Simulation summary

1. MgHgTe2 [P-4m2]: AFQMC on cohesion (against r²SCAN+rVV10) AFQMC correction to the cohesive energy -0.10 eV/atom
2. MgHgSn2P4 [I-4]: r²SCAN+rVV10 mean atomic volume 24.9 Å³/atom
3. NiGaO3 [P-1]: DFT (HSE06) HSE06 starting-point band gap for G0W0 2.14 eV
4. BaCr2As2 [I4/mmm]: r²SCAN magnetic moment 0.00 μB per atom
5. KRuP [P4/nmm]: r²SCAN+rVV10 bulk elastic modulus 22 GPa
6. Sr2FeAlO6 [P4/mmm]: r²SCAN+U maximum local magnetic moment 3.17 Bohr magnetons, magnetization 0.44 T, spin polarization ratio at the Fermi energy (absolute value) 43 %, magnetic energy difference ΔE = E_other − EFM (lowest-energy other order) 12 meV per magnetic atom
7. calcite-type AlBO3 [R-3c]: r²SCAN mean atomic volume 7.9 Å³/atom; vs lab value: volume = 7.91 Å³/atom (diffraction)
8. Mg2SnF6 [P-31m]: HSE06 theoretical energy band gap 5.49 eV
9. Zr4NbTe4 [I4/m]: r²SCAN mean atomic volume 24.9 Å³/atom
10. KTi4N5 [R-3m]: r²SCAN shear modulus 125 GPa, elastic modulus (E) 309 GPa
11. FeZn [P4/mmm]: r²SCAN maximum local magnetic moment 2.73 Bohr magnetons, magnetization 1.17 T, spin polarization ratio at the Fermi energy (absolute value) 38 %, magnetic energy difference ΔE = E_other − EFM (lowest-energy other order) 49 meV per magnetic atom
12. Sr2Fe(CN)2 [Ibam]: HSE06, on r²SCAN's cells HSE06 band gap pressure coefficient -1.0 meV per GPa, volume deformation potential aV of the HSE06 gap 0.11 eV
13. α-Li3BO3: r²SCAN+rVV10 mean atomic volume 8.5 Å³/atom; vs lab value: volume = 8.74 Å³/atom (diffraction)
14. TeF6 [Pnma]: r²SCAN+rVV10 magnetic moment 0.00 μB per atom
15. CuAu-ordered GaSb0.5As0.5 [P-4m2]: r²SCAN shear modulus 39.8 GPa, elastic modulus (E) 98 GPa
16. Ti3NbAl2 [P-3m1], (11-20)-oriented surface: r²SCAN E_surf 2.07 J/m²
17. HfSb2 [Immm], NSP calculation: r²SCAN+rVV10 volumetric mass density 9.49 g/cm^3, crystal binding energy relative to isolated atoms 4.49 eV/atom, Fermi-level density of states 0.456 per eV per atom
18. LuPtIn [P-62m]: r²SCAN magnetic moment 0.00 μB per atom
19. Ag2BeSiS4 [I-4], compare: mixture: BEEF-vdW DFT formation energy E_form (BEEF-vdW) -0.557 eV/atom, BEEF-vdW ensemble standard deviation of the formation energy 0.099 eV/atom, uncertainty in the energy above the competing-phase mixture 26 meV per atom, share of ensemble functionals that energetically favor it over the mixture of competing phases 30 %
20. MnCoP2 [Pmc21]: r²SCAN volumetric mass density 6.24 g/cm^3, energy above the convex hull of competing phases 57 meV per atom, crystal binding energy relative to isolated atoms 4.20 eV/atom, Fermi-level density of states 0.41 per eV per atom
21. CuSb2F12 [P-1]: r²SCAN+rVV10 volumetric mass density 4.65 g/cm^3, energy above the convex hull of competing phases -24 meV per atom, crystal binding energy relative to isolated atoms 3.68 eV/atom
22. Fe3Co4Si [P4/mmm], double counting: fixed, bands: pbesol, kelvin: 600: PBEsol+DMFT at 600 K with a fixed double counting, paramagnetic paramagnetic DMFT band gap 0.0 eV, largest long-lived local moment along one axis in paramagnetic DMFT 2.52 Bohr magnetons, largest instantaneous local magnetic moment along one axis from DMFT 2.75 Bohr magnetons
23. Ag2GeO3 [P212121]: r²SCAN+rVV10 volumetric mass density 6.62 g/cm^3, energy above the convex hull of competing phases 30 meV per atom, crystal binding energy relative to isolated atoms 4.16 eV/atom
24. TaVAl [Imma]: r²SCAN volumetric mass density 9.29 g/cm^3, energy above the convex hull of competing phases 43 meV per atom, crystal binding energy relative to isolated atoms 5.66 eV/atom, Fermi-level density of states 0.65 per eV per atom
25. Ti10Al3Sb3 [P-62m], (10-10)-oriented surface: r²SCAN E_surf 1.71 J/m²
26. HfWSi [Pnma], (001)-oriented surface: r²SCAN E_surf 2.67 J/m²
27. BaCaNI [R-3m]: r²SCAN+rVV10 mean atomic volume 26.5 Å³/atom
28. Sm2PdO4 [Cmce]: r²SCAN formation energy -2.85 eV/atom
29. MgBe2Se3 [Cc]: derived from G0W0 from HSE06 band gap increase from HSE06 to G0W0 1.01 eV
30. ZrAuIn [F-43m]: r²SCAN bulk elastic modulus 119 GPa
31. Co4InGe3 [R3], (2-1-13)-oriented surface: r²SCAN E_surf 1.20 J/m²
32. Mn8Si2B3 [Pmmn]: r²SCAN (remark: the magnetic order is undecided) maximum local magnetic moment 3.16 Bohr magnetons, magnetization 0.00 T, spin polarization ratio at the Fermi energy (absolute value) 0.00 %, magnetic energy difference ΔE = E_other − EFM (lowest-energy other order) -3 meV per magnetic atom